First-principles data

compound  space group  case  expt.  method  remark  result
Cd4 S1 Se1 Te2  I4̄2m, #121  -  -  mTASK  -  theoretical energy gap 1.98 eV
Cd3 S3 Te1 Zn1  Pm, #6  -  -  r²SCAN  -  volume per atom 26.1 Å³/atom
As1 Ba1 Ge1 Rh2  I4mm, #107  -  -  GGA-PBEsol  -  frequency of the lowest Γ-point optical mode (negative values denote imaginary frequencies) 84.48 cm-1
Ga1 Pt2 Sr1 Ti1  I4̄m2, #119  -0.5% (001) biaxial strain  -  GGA-PBEsol  -  volume per atom 19.6 Å³/atom
Hf2 Mn1 Rh1  P4/mmm, #123  +1.6% axial strain along [110] at fixed cross-section  -  SevenNet-l3i5 (machine-learned potential)  without LO-TO splitting  highest Γ-point phonon frequency 185 cm-1
Cu2 S2 Se2 Si1 Zn1  Fmm2, #42  -1% (001) biaxial strain  -  MACE-MPA-0 (machine-learned potential)  -  strain energy per atom 0.958 meV atom⁻¹; mean biaxial stress (tension positive) -0.770 GPa
Mg6 Se3 Te4 Zn1  R3m, #160  -  -  GGA-PBEsol  -  frequency of the lowest Γ-point optical mode (negative values denote imaginary frequencies) 19.36 cm-1
Al4 Co1 Cu1  R3̄m, #166  -  -  GGA-PBEsol  -  volume per atom 15.2 Å³/atom
Ga3 Ni2 Sr1  P6/mmm, #191  -  -  WC  -  volume per atom 16.7 Å³/atom
La2NiSn3  Pmm2  -  -  BEEF-vdW  -  volume per atom 27.6 Å³/atom
Ga2 O3  R3̄, #148  -  Ga2 O3 (C2/m): volume 10.44 Å³/atom (273 K, diffraction)  LDA  -  volume per atom 10.0 Å³/atom
Os1 Si2  P4/mmm, #123  -  -  MS2  -  mean density of states in a window of roughly ±0.2 eV centred on E_F 0.210 states/eV per atom
Hg2 Mg1 Mn2 Te5  Imm2, #44  -  -  PBEsol+SOC  not the ground state  maximum atom-resolved spin moment 4.281 Bohr magnetons; maximum absolute site-resolved orbital moment m_orb 0.028 Bohr magnetons
Br1 Cl1 H1 Na1  Cm, #8  -  -  r²SCAN  doubtful: two programs disagree under PBEsol  distance from chlorine to the closest atom in its first coordination shell 1.430 Å; longest center-to-vertex distance in the Cl coordination polyhedron 1.430 Å
KB2NbO6  R-3  -  -  r2SCAN+D3(BJ)-ATM  -  volume per atom 12.3 Å³/atom
Al1 As5 Ga2 In2  R3m, #160  -  -  r2SCAN+SOC  doubtful: the gap is so narrow that the bands may be inverted  hole effective mass (harmonic mean over directions) 0.071 m₀
Li1 P1 Sr1  R3̄m, #166  -  -  PET-OMat-S (machine-learned potential)  -  C44 7.97 GPa; ν_H 0.304; polycrystalline P-wave velocity 4.539 km s⁻¹; aggregate shear-wave velocity V_S 2.407 km s⁻¹; Debye temperature from elastic wave velocities 267.2 K
ordered ZnS₀.₅Te₀.₅  P4̄m2, #115  -  -  PBEsol on HSE06 bands + SOC  doubtful  one-third of the trace of the electron mobility tensor at 300 K 494.1 cm²/(V s); electron mobility perpendicular to the c axis at 300 K 471.5 cm²/(V s); μ_n (∥ c, T = 300 K) 539.3 cm²/(V s); electron mobility along the stress direction at 300 K 539.3 cm²/(V s); average electron mobility perpendicular to the stress at 300 K 471.5 cm²/(V s); orientation-averaged mobility of holes at 300 K 159.1 cm²/(V s)
ordered Sn₀.₅Ge₀.₅  P3̄m1, #164  at 4 gigapascals  -  vdW-DF3-opt1  -  mean density of states in a window of roughly ±0.2 eV centred on E_F 0.231 states/eV per atom; avg. Fermi velocity v_F 4.923 10⁵ m/s
Ga1 Ir2 W1  P4/mmm, #123  -  -  HSE  -  mean density of states in a window of roughly ±0.2 eV centred on E_F 0.249 states/eV per atom; avg. Fermi velocity v_F 8.726 10⁵ m/s
Au2 Cd1 Cu1 Sc2  I4/mmm, #139  -  -  HISS  -  volume per atom 18.2 Å³/atom
Cs1 H2 Pt1  Cmcm, #63  with the lattice vectors of FrPtH₂  -  GGA-PBEsol  without LO-TO splitting  highest Γ-point phonon frequency 1600 cm-1
VMo3N4  P-6m2  -  -  r2SCAN+SOC  -  volume per atom 9.6 Å³/atom
S3 Se3 Sn4 Te2  P3m1, #156  -  -  BEEF-vdW  doubtful: it relaxed to a cell whose proportions differ from the given one's by over 8%  electron effective mass m* 0.43 m₀